HSE run on CrPSe3S (C2/m) finished: calculated direct gap Eg^dir = 1.44 eV
HSE run on MnGa2I4Br4 (C2/m) finished: calculated direct gap Eg^dir = 3.41 eV, calculated SOC-corrected band gap = 3.20 eV
HSE run on Na2Pb3UTe6 (C2/m) finished: calculated direct gap Eg^dir = 1.52 eV
HSE run on BaYBr5 (C2/c) finished: calculated direct gap Eg^dir = 4.63 eV, calculated SOC-corrected band gap = 4.55 eV
HSE run on Cs4BrClF2 (P2/m) finished: calculated direct gap Eg^dir = 5.87 eV, calculated SOC-corrected band gap = 5.78 eV
HSE run on CsRbCl2F8 (I-4) finished: calculated direct gap Eg^dir = 5.45 eV, calculated SOC-corrected band gap = 5.28 eV
HSE run on RbTaS3 (P2_1/m) finished: calculated direct gap Eg^dir = 1.58 eV, calculated SOC-corrected band gap = 1.52 eV, calculated min. direct gap (incl. SOC) = 1.59 eV
HSE run on MgIrBr6 (C2/m) finished: calculated direct gap Eg^dir = 1.05 eV
HSE run on Ba3Ca3Mo2N8 (P212121) finished: calculated direct gap Eg^dir = 3.30 eV, calculated SOC-corrected band gap = 3.29 eV
r²SCAN run on CuV2Te2O10 (P-1) finished: calculated direct gap Eg^dir = 1.19 eV, calculated SOC-corrected band gap = 1.17 eV
HSE run on Tl2HgSnCl4 (C2/m) finished: calculated direct gap Eg^dir = 2.53 eV, calculated SOC-corrected band gap = 1.94 eV, calculated min. direct gap (incl. SOC) = 2.38 eV
r2SCAN+rVV10 run on H2Si2O3 (R-3) finished: calculated direct gap Eg^dir = 6.95 eV
r2SCAN+U+rVV10 run on NaTl2VBr6 (R-3) finished: calculated direct gap Eg^dir = 1.32 eV, calculated SOC-corrected band gap = 1.18 eV
HSE run on C3H5N5O6 (P-1) finished: calculated direct gap Eg^dir = 3.69 eV, calculated SOC-corrected band gap = 3.64 eV
HSE run on C36H34N2 (P-1) finished: calculated direct gap Eg^dir = 2.91 eV, calculated SOC-corrected band gap = 2.87 eV
HSE run on BeThN2 (Cmcm) finished: calculated direct gap Eg^dir = 1.05 eV, calculated SOC-corrected band gap = 0.54 eV, calculated min. direct gap (incl. SOC) = 1.03 eV
HSE run on SrAg3Ti4O12 (Im-3) finished: calculated direct gap Eg^dir = 1.76 eV
GW (G0W0 from r2SCAN) run on RbYS2 (R-3m) finished: calculated direct gap Eg^dir = 4.80 eV, Z factor at the valence band edge = 0.78, quasiparticle renormalization factor Z at the CBM = 0.81, calculated SOC-corrected band gap = 4.02 eV, calculated min. direct gap (incl. SOC) = 4.76 eV; vs expt.: RbYS2 (R-3m): band gap = 4.04 eV (doped, band edge in photoluminescence excitation)
HSE run on Tl2HgF4 (Cmmm) finished: calculated direct gap Eg^dir = 3.71 eV, calculated SOC-corrected band gap = 2.86 eV, calculated min. direct gap (incl. SOC) = 3.52 eV
HSE run on NpO2(IO3) (Pna2_1) finished: calculated direct gap Eg^dir = 3.96 eV
HSE run on Ca3SbP (C2/m) finished: calculated direct gap Eg^dir = 2.00 eV, calculated SOC-corrected band gap = 1.22 eV, calculated min. direct gap (incl. SOC) = 1.97 eV
HSE run on BaHfSi3O9 (P-6c2) finished: calculated direct gap Eg^dir = 6.67 eV, calculated SOC-corrected band gap = 6.48 eV, calculated min. direct gap (incl. SOC) = 6.67 eV
HSE run on LaZrF7 (P2_1) finished: calculated direct gap Eg^dir = 8.61 eV, calculated SOC-corrected band gap = 8.57 eV
HSE run on NaUBr4 (C2/m) finished: calculated direct gap Eg^dir = 2.03 eV